First-principles data

Cu2InAlTeSe3 in P1 / r2SCAN / volume: 24 Å³ per atom
TiS in P63/mmc, -2.4% uniaxial strain along [1-100] / PBEsol / volume: 14 Å³ per atom [measured: unstrained TiS (P63/mmc): volume = 15.18 Å³/atom (diffraction)]
Zr2SiGe in Pmn21 / PET-MAD-S 1.6 (machine-learned potential) / volume: 18 Å³ per atom
AgCuHgSiSe4 in I-4 / SCAN0 / volume: 24 Å³ per atom
VPt in P4/mmm / optB88-vdW / volume: 14 Å³ per atom [measured: volume = 14.08 Å³/atom (diffraction)]
MgHg4S4Se in R3m / BEEF-vdW / volume: 28 Å³ per atom
α-Si3N4 in P31c, +3% biaxial strain in the (11-20) plane / r2SCAN / volume: 11 Å³ per atom [measured: unstrained Si3N4 (P31c): volume = 10.49 Å³/atom (diffraction)]
Ba4SnGeSeS7 in P1 / optB88-vdW / volume: 30 Å³ per atom